DFT results

With LDA+U, we obtain for Ti₂Ba₃O₇ [Imm2, No. 44] (-2% equibiaxial strain in (010)) a hole eff. mass (directional harmonic avg.) of 1.232 m_e.
Calculations on Zr₂Al₂BaO₈ [P3̄, No. 147] with HSEsol yield a computed band-gap energy of 5.7 eV.
With PBEsol, we obtain for gadolinium aluminum garnet (Gd₃Al₅O₁₂) a Poisson's ratio (Voigt–Reuss–Hill average) of 0.261, an isotropic aggregate V_P of 7.221 km s⁻¹, a polycrystalline transverse sound velocity of 4.109 km s⁻¹ and a Debye temperature (elastic) of 611.0 K.
With HSE06, we obtain for La₈P₄Se₂S [C2/m, No. 12] an atomic volume of 29 A^3/atom.
Calculations on pyrite-type SnO2 [Pa-3] (+1.12% shear strain between [110] and [001]) with PBEsol yield an average electron effective mass of 0.13 m_e. Measurements on unstrained SnO2 (P42/mnm) find an electron mass of 0.3 m_e (density-of-states).
Calculations on AlSc₂ [P6₃/mmc, No. 194] with PBEsol yield a computed band-gap energy of 0.0 eV.
Calculations on Al₄Ga₄P₅As₃ [Pmm2, No. 25] with GFN1-xTB (tight binding) yield a softest optical mode frequency at q = 0 (negative if unstable) of 53.62 1/cm.
With HLE17, we obtain for chlorogermane [Cmc2₁, No. 36] a computed lowest direct bandgap of 6.069 eV.
Calculations on Ga8Se5S3 [P3m1] with HSE06+D3 yield a length of lattice vector a of 3.696 Å, a c of 32.42 Å, a ρ of 4.541 g/cm³, a nearest-neighbor distance averaged over all atoms of 2.410 Å, a shortest Ga–X distance (X in the first shell) of 2.361 Å and a distance from gallium to the furthest atom in its first coordination sphere of 2.457 Å.
Calculations on SnClI [Pnma] (+1% uniaxial strain along [010]) with r2SCAN+rVV10 yield a length of lattice vector a of 8.505 Å, a cell length b of 4.427 Å, a c of 10.09 Å, a ρ of 4.913 g/cm³, a nearest-neighbor distance averaged over all atoms of 2.772 Å and a shortest Sn–X distance (X in the first shell) of 2.616 Å. In the lab, SnClI (Pnma) shows a = 8.42, b = 4.43, c = 10.04 Å (X-ray diffraction, on the paper's own axes).
With r2SCAN, we obtain for Re₂YLaCSi₂ [Cm, No. 8] an atomic volume of 18 A^3/atom.
With PBEsol+DMFT, we obtain for Ba2Ag2TiSe4S [Cm] (on the lattice of Ba2Ag2ZrSe4S) a computed band-gap energy of 0.0 eV.
With PET-OMAD-S (machine-learned potential), we obtain for Cd6Hg2Se5Te3 [P3m1] an atomic volume of 31 A^3/atom.
Calculations on GaRh₂Ti [Fm3̄m, No. 225] with r2SCAN yield a ρ of 9.523 g/cm³, a nearest-neighbor distance averaged over all atoms of 2.636 Å, a length of lattice vector a of 6.087 Å and a mean Rh-site bond distance (CN = 8) of 2.636 Å.
With PBEsol, we obtain for NiTiGe [P6̄2m, No. 189] (-1.6% equibiaxial strain in (101̄0)) an atomic volume of 13 A^3/atom.
Calculations on YSr₂O₃ [P3̄m1, No. 164] (P3m1-type order, 33% pairs of dissimilar atoms) with HSE06 yield an average DOS within approximately ±0.4 eV of the Fermi level of 0.206 states/eV per atom.
Calculations on Ta2Mo5 [R-3m] (-1% biaxial strain in the (10-10) plane) with r2SCAN yield an average DOS within approximately ±0.2 eV of the Fermi level of 0.437 states/eV per atom, a strain energy per atom of 4.158 meV/atom and an average in-plane stress (tensile positive) of -4.001 GPa.
With r2SCAN-L, we obtain for Ca2Rh3Pt [R-3m] (at 7.5 GPa) an average DOS within approximately ±0.2 eV of the Fermi level of 0.746 states/eV per atom.
Calculations on TaPd6Zn [P4/mmm] (at 3 GPa) with r2SCAN yield a length of lattice vector a of 3.902 Å, a c of 7.699 Å, a ρ of 12.53 g/cm³, a nearest-neighbor distance averaged over all atoms of 2.734 Å, a shortest Zn–X distance (X in the first shell) of 2.754 Å and a distance from zinc to the furthest atom in its first coordination sphere of 2.759 Å.
With SevenNet-l3i5+D3(BJ) (machine-learned potential), we obtain for C₄H₁₆Cl₄FeN₂ [P2₁/c, No. 14] (at p = 2 GPa) a softest optical mode frequency at q = 0 (negative if unstable) of 44.82 1/cm.
With r2SCAN, we obtain for Mg₅Ag [I4/mcm, No. 140] an average DOS within approximately ±0.4 eV of the Fermi level of 0.357 states/eV per atom.
With LDA, we obtain for Nb₅Ta₄ [I4/mmm, No. 139] an average DOS within approximately ±0.2 eV of the Fermi level of 1.409 states/eV per atom.
With HISS, we obtain for pentaniobium trisilicide [I4/mcm, No. 140] (+1.5% [100] uniaxial strain) a computed band-gap energy of 0.0 eV. Measurements on unstrained Nb5Si3 (I4/mcm) find a band gap of 0 eV (metallic, no gap).
Calculations on InAlSe2 [C2/c] with r2SCAN yield a softest optical mode frequency at q = 0 (negative if unstable) of 24.07 1/cm.